[PET-OMAD-S (machine-learned potential)] TlGa2AlAs4 (I-42m): atomic volume = 24.4 Å^3/atom
[OFR2] AlInScMg (Pmmm, #47): density of electronic states g(E) within roughly 0.2 eV on either side of the Fermi level = 0.323 states/eV per atom, mean carrier speed at the Fermi energy = 7.231 10⁵ m/s
[DD-r2SCANH] ScCuO2 (C2/m): computed Eg = 3.99 eV [experiment: ScCuO2 (phase not stated): band gap = 3.5 eV]
[r2SCAN] Ag₂Cs₃Cl (P4/mmm, #123): computed direct gap Eg,dir = 1.109 eV
[SevenNet-0 (machine-learned potential)] Sr₂Li₃NaO₄ (Cm, #8): isotropic aggregate VS = 3.361 km s⁻¹, Debye characteristic temperature from elastic data = 468.8 K
[HSE06] Cu₂Ni₃La (P6/mmm, #191), +2.4% biaxial strain parallel to (0001): atomic volume = 15.1 Å^3/atom
[GFN1-xTB (tight binding)] W₃SSe₅ (P3m1, #156): bulk modulus B = 64 GPa
[SevenNet-0 (machine-learned potential)] Hg₂SnSiBi₄ (I-4, #82): stiffness matrix element C44 = 5.23 GPa, Poisson's ratio (Hill) = 0.428, longitudinal sound velocity vl (polycrystalline) = 2.194 km s⁻¹, isotropic aggregate VS = 0.777 km s⁻¹, Debye characteristic temperature from elastic data = 78.23 K
[optPBE-vdW] Al₂Rh₃Fe (P4/mmm, #123), +1.5% strain applied along the [100] axis: density of electronic states g(E) within roughly 0.2 eV on either side of the Fermi level = 0.566 states/eV per atom, degree of spin polarisation around EF = -65.93 %, largest on-site spin moment = 3.134 μ_B, total energy per atom referenced to zero strain = 1.609 meV per atom, σ (uniaxial, tension positive) = 2.381 GPa
[TM] AlPt₂W (P4/mmm, #123), same cell size and shape as WRh₂Al: density of electronic states g(E) within roughly 0.2 eV on either side of the Fermi level = 0.696 states/eV per atom, mean carrier speed at the Fermi energy = 3.981 10⁵ m/s
[LDA] B19 AuTi, -1% biaxial strain parallel to (100) (remark: doubtful): atomic volume = 15.6 Å^3/atom [experiment: unstrained AuTi (Pm-3m): volume = 17.23 Å³/atom (diffraction)]
[r2SCAN] Ge₅Sn₃C₆ (Cm, #8): density of electronic states g(E) within roughly 0.4 eV on either side of the Fermi level = 0.208 states/eV per atom
[HISS+SOC] MnBa₂H₇ (Cm, #8) (remark: doubtful): directionally averaged hole effective mass (harmonic mean) = 9.013 m0
[r2SCAN] GaAlIn₂Se₄ (P1, #1), +0.8% biaxial strain parallel to (001): total energy per atom referenced to zero strain = 0.493 meV per atom, mean biaxial stress (tension positive) = 0.392 GPa
[PET-OMat-S (machine-learned potential)] NbAlN2 (I41/amd): Hill-averaged shear modulus GH = 131.1 GPa, VRH Young's modulus = 338.2 GPa, stiffness matrix element C11 = 486.3 GPa, stiffness matrix element C12 = 180.4 GPa, stiffness matrix element C13 = 116.9 GPa, stiffness matrix element C33 = 619.0 GPa
[PBEsol] CuCaF₆ (R-3, #148) (remark: without LO-TO splitting): highest-frequency Γ mode without LO–TO splitting = 552 cm^-1